formula	space group	system	functional	mean atomic volume [Å³/atom]	observed
Au3Zn2Al intermetallic	No. 65	at 2.5 GPa	r2SCAN+SOC	15	-
ZrSHBr	Cm	-	rVV10	18	-
Nowotny–Juza lithium zinc arsenide	-	-	PBEsol	17	-
Mo2RuNi intermetallic	No. 65	-	LDA	13	-
SrHfPtAs2	I-4m2	-	r2SCAN+rVV10	22	-
ZrTaAlC (zirconium tantalum aluminum carbide)	No. 187	-	SCAN+rVV10	15	-
silver bromide (AgBr)	No. 136	-	BLYP	36	AgBr (Fm-3m): volume = 24.07 Å³/atom (diffraction)
Mg3STe2	No. 9	ε_biax = +1.5% in the (001) plane	LDA	29	-
ZrNiAs (zirconium nickel arsenide)	No. 194	-	AM05	16	-
CsKRb2Mg4As4	I4mm	-	AM05	29	-
AsCdGaSe	No. 160	-	PBEsol	25	-
HgPb3STe3	No. 160	-	OFR2	39	-